Simulation summary

crystal & symmetry & case & theory & formation energy per atom [eV/atom] & experiment \\
\hline
Sc₄CS₂ & Cmmm, orthorhombic & - & r2SCAN meta-GGA & -1.49 & - \\
TiIrGe & Pnma, orthorhombic & - & r2SCAN meta-GGA & -0.78 & - \\
BaInP & Pnma, orthorhombic & - & r2SCAN meta-GGA & -0.83 & - \\
Nb₅₄S & P4/mmm, tetragonal & spin polarisation off & r2SCAN meta-GGA & -0.02 & - \\
Ta₅Ga₂Si & I4/mcm, tetragonal & - & revTPSS & -0.46 & - \\
chalcopyrite ZnGeP2 & I-42d & - & r²SCAN+rVV10 & -0.28 & formation enthalpy = -96.7 kJ/mol \\
NaPO₂NH & R-3, rhombohedral & - & r2SCAN meta-GGA & -1.64 & - \\
Al₄(P₂S₆)₃ & C2, monoclinic & - & HSE06+D3 & -0.63 & - \\
Li2GaBS4 & I-4 & - & r2SCAN meta-GGA & -1.04 & - \\
ZnSc₁₁W₁₂O₄₈ & P1, triclinic & - & r²SCAN+U & -2.84 & - \\
TaMnPt6 & P4/mmm & - & r2SCAN meta-GGA & -0.68 & - \\
MgZn₂₆O₂₇ & F-43m, cubic & - & HSE06 hybrid DFT & -1.57 & - \\
CuGe₂P₃ & Cc, monoclinic & - & HSE06 hybrid DFT & -0.14 & - \\
In₂V₂O₇ & C2/m, monoclinic & - & HSE06 hybrid DFT & -2.15 & - \\
SrB₂S₄ & R-3, rhombohedral & - & r2SCAN meta-GGA & -1.09 & - \\
Pt₃Si & Pnma, orthorhombic & - & r2SCAN meta-GGA & -0.53 & Pt3Si (phase not stated): formation enthalpy = -211 kJ/mol (298 K) \\
MgPdIn₃ & C2/m, monoclinic & - & r²SCAN+rVV10 & -0.29 & - \\
TiVMo₂ & Fm-3m, cubic & - & r2SCAN meta-GGA & -0.06 & - \\
Ca₃Ga₂Ge₃O₁₂ garnet & - & - & r2SCAN meta-GGA & -2.47 & - \\
Sc₃AsS & Pnma, orthorhombic & - & r2SCAN meta-GGA & -1.50 & - \\
BN & P-6m2, hexagonal & - & r²SCAN+rVV10 & -1.41 & BN (hexagonal, P63/mmc): formation enthalpy = -60.2 kcal/mol (298 K, fluorine combustion calorimetry) \\
PbPtS & P213 & - & r2SCAN meta-GGA & -0.46 & - \\
B33 HfPt & Cmcm & - & r2SCAN meta-GGA & -1.24 & formation enthalpy = -226 kJ/mol (experimental value quoted from Gachon et al.) \\
LiIn5O8 & F-43m & - & r²SCAN+rVV10 & -1.87 & - \\
PbMg₇Ni₁₆O₃₂ & C2, monoclinic & - & r²SCAN+U & -1.49 & - \\
Sc₅Ga₃ & Pbam, orthorhombic & spin polarisation off & r²SCAN+rVV10 & -0.56 & Sc5Ga3 (P63/mcm): formation enthalpy = -475.2 kJ/mol (powder, 298 K, direct synthesis calorimetry) \\
La₂PI₂ & P-3m1, trigonal & - & r²SCAN+D4 & -1.84 & - \\
K₆MgO₄ & P6₃mc, hexagonal & - & r²SCAN+rVV10 & -1.56 & - \\
Dy2O3 & Ia-3 & - & r2SCAN meta-GGA & -3.91 & formation enthalpy = -1863.1 kJ/mol (298 K) \\
MgSc2Zr4O12 & P-1 & - & r2SCAN meta-GGA & -3.67 & - \\
CaRh₃P₂ & C2/m, monoclinic & - & r2SCAN meta-GGA & -1.01 & - \\
Hf₅NbN₆ & C2/m, monoclinic & - & DFT (PBEsol) & -1.77 & - \\